Computed values

Formula  Space group  System  Method  Remark  Theoretical band gap [eV]  experiment
SrCa2As2  P-3m1  +1.2% biaxial strain parallel to (0001)  HSE  -  2.12  -
YZrAl  P4/nmm  -  HSE12s+SOC  -  0.00  -
TiIrP  F-43m  -  PBEsol+DMFT  -  0.94  -
Sn2GePb5  Pm  -  HLE17  -  0.00  -
lead(II) oxide (PbO)  Pnma  -1% biaxial strain parallel to (100)  r2SCANh  -  2.64  unstrained PbO (tetragonal alpha-PbO, P4/nmm): band gap 1.9 eV (optical measurement)
Cd6Se2TeS3  P1  -  DD-r2SCANH  -  1.87  -
ordered HfS0.75Se0.75Te0.5  P3m1  -  MVS  doubtful: so small a gap may close between the k-points  0.07  -
stannite-type Cu2ZnGeTe4  -  -  vdW-DF-cx  -  0.00  -